Computed values

| formula | symmetry | case | experimental value | method | mean atomic volume [Å³ per atom] |
|---|---|---|---|---|---|
| D03-ordered AlFe3 | - | +2% biaxial strain in the (001) plane | - | r²SCAN | 12.0 |
| RbLiCdO2 | C2/m | - | - | r²SCAN | 16.2 |
| Au2YCaGe2 | P-3m1, no. 164 | - | - | HSEsol | 21.0 |
| Al6RhTi | P4/mmm, no. 123 | - | - | rMS-RPBEl | 15.2 |
| Sc3N2 | P-3m1, no. 164 | +1.5% biaxial strain in the (0001) plane | - | HSE06 | 14.4 |
| Al3CoRu2 | P4/mmm, no. 123 | - | - | LDA | 12.4 |
| K2SrMgBi2 | P-4m2 | - | - | HSE06 | 39.5 |
| ScGe2InSe5 | P3m1, no. 156 | - | - | r²SCAN+rVV10 | 24.6 |
| BaSiF6 | R-3m, no. 166 | +3% uniaxial strain along [0001] | unstrained BaSiF6 (R-3m): volume 13.08 Å³/atom (diffraction) | HSE06 | 13.5 |
| CsIF | I4/mmm, no. 139 | - | - | GGA-PBEsol | 33.2 |
| tetragonal HfSrO3 | I4/mcm, no. 140 | -1.5% biaxial strain in the (110) plane | - | GGA-PBEsol | 13.2 |
| ZnGeN2 | I-42d, no. 122 | +1% biaxial strain in the (001) plane | unstrained ZnGeN2 (Pna21): volume 11.40 Å³/atom (diffraction) | GGA-PBEsol | 11.4 |